With r2SCAN meta-GGA, we obtain for Ni2PtGa [No. 119] (remark: the magnetic order is undecided) a magnetic moment of 0.25 μB per atom. With HSE06+D3, we obtain for Pt2BP7F24 [Pm] a magnetic moment of 0.00 μB per atom. Calculations on LiCuCdSiSe4 [No. 82] with r2SCAN+rVV10 yield a magnetic moment of 0.00 μB per atom. With r2SCAN+rVV10, we obtain for Mg13Sb9 [No. 166] a magnetic moment of 0.00 μB per atom. Calculations on LiGeTaO5 [No. 14] with r2SCAN meta-GGA yield a magnetic moment of 0.00 μB per atom. Calculations on Ta2NbAu4 [No. 139] with r2SCAN meta-GGA yield a magnetic moment of 0.00 μB per atom. Calculations on calcium ferrate(IV) (CaFeO3) [No. 14] with HSE06 hybrid DFT yield a magnetic moment of 0.80 μB per atom. Calculations on AcO [No. 166] with r2SCAN+rVV10 (remark: the magnetic order is undecided) yield a magnetic moment of 0.17 μB per atom. Calculations on Lu2Zn6Th2O6S7 [No. 38] with r2SCAN meta-GGA yield a magnetic moment of 0.00 μB per atom. Calculations on CsTlTe [No. 11] with r2SCAN meta-GGA yield a magnetic moment of 0.00 μB per atom. Calculations on TlBiO3 [Pcca] with r2SCAN+rVV10 yield a magnetic moment of 0.00 μB per atom. Calculations on TaGa2Al [P4/mmm] with r2SCAN meta-GGA yield a magnetic moment of 0.00 μB per atom. Calculations on cubic BaFeO3 with r2SCAN+U yield a magnetic moment of 0.80 μB per atom. Experiment gives it a saturation moment per atom of 0.7 μB (cubic perovskite, powder, in a saturating field, magnetisation). Calculations on CaLuScZrS6 [No. 5] with r2SCAN meta-GGA yield a magnetic moment of 0.00 μB per atom. With r2SCAN meta-GGA, we obtain for Sc2Ti2N3 [C2/m] a magnetic moment of 0.16 μB per atom. With r2SCAN meta-GGA, we obtain for MoRu5Al7 [No. 129] a magnetic moment of 0.00 μB per atom. Calculations on AlWO4 [C2/m] with r2SCAN+rVV10 yield a magnetic moment of 0.00 μB per atom. With r2SCAN meta-GGA, we obtain for ZrNi4Sn [No. 216] a magnetic moment of 0.11 μB per atom. With r2SCAN meta-GGA, we obtain for Mg9In2N8 [No. 5] a magnetic moment of 0.00 μB per atom. With r2SCAN+rVV10, we obtain for NaBiTiO4 [No. 29] a magnetic moment of 0.00 μB per atom. Calculations on CaLu2HfSe6 [No. 5] with r2SCAN meta-GGA yield a magnetic moment of 0.00 μB per atom. With r2SCAN meta-GGA, we obtain for Ag7MnTiV7O8F32 [No. 1] (remark: the magnetic order is undecided) a magnetic moment of 0.09 μB per atom. With r2SCAN+rVV10, we obtain for Ba4P2S [No. 122] a magnetic moment of 0.00 μB per atom. With r2SCAN meta-GGA, we obtain for LuSiO2N [C2/c] a magnetic moment of 0.00 μB per atom.